{"compound": "chalcopyrite silver aluminum ditelluride", "method": "G0W0@r2SCAN", "calculated E_g (G0W0) [eV]": 2.31, "experiment": "band gap 2.27 eV (chalcopyrite, direct)"}
{"compound": "Nb3B4", "space_group": "Immm", "method": "r²SCAN", "bulk modulus K [GPa]": 284}
{"compound": "intermetallic Zr2Cu2In", "space_group": "#127", "system": "no spin", "method": "r²SCAN", "ΔE_f [eV per atom]": -0.32}
{"compound": "cobalt metagermanate", "space_group": "#15", "method": "r²SCAN", "largest local moment [μ_B]": 2.57, "magnetic polarization J [T]": 0.00, "energy advantage of parallel spin alignment over the best alternative arrangement [meV per magnetic atom]": -6, "experiment": "ordered moment 4.39 μB (single crystal, for Co, 3 K, single-crystal neutron diffraction)"}
{"compound": "BaAuAl2Ge", "space_group": "I4mm", "system": "(001) surface", "method": "r²SCAN", "remark": "on the first side of (001), with the saddle 0.31 eV below the gas", "r2SCAN E_act for surface dissociation of H2O (gas-phase initial state) [eV]": 0.00}
{"compound": "zinc beryllium oxide (ZnBeO2)", "space_group": "#122", "method": "DD-r2SCANH with spin-orbit coupling", "calculated band gap E_g [eV]": 6.07}
{"compound": "YBiRu2O7", "space_group": "Imma", "method": "r²SCAN", "calculated band gap E_g [eV]": 0.14}
{"compound": "Si53Sb", "space_group": "#216", "method": "HSE06", "volume per atom [A^3/atom]": 20.3}
{"compound": "(110)-oriented intermetallic Ta3Cu2 surface", "space_group": "#139", "method": "r2SCAN+rVV10", "γ_surf [J m-2]": 2.66}
{"compound": "BaSr15Ge16O48", "space_group": "#225", "method": "r2SCANh", "bandgap calculated with spin–orbit coupling (SOC) [eV]": 1.91, "density ρ [g cm⁻³]": 6.41, "formation energy ΔE_cp relative to the most competing phases [meV atom⁻¹]": 91}
{"compound": "tin telluride (Sn2Te3)", "space_group": "#166", "method": "r2SCAN+rVV10", "density ρ [g cm⁻³]": 6.50, "formation energy ΔE_cp relative to the most competing phases [meV atom⁻¹]": 0, "cohesive energy per atom [eV per atom]": 3.12, "DOS at E_F [per eV per atom]": 0.45}
{"compound": "magnesium niobium oxide (Mg3Nb2O8)", "space_group": "#12", "method": "r²SCAN", "optical dielectric constant calculated with r2SCAN": 3.46}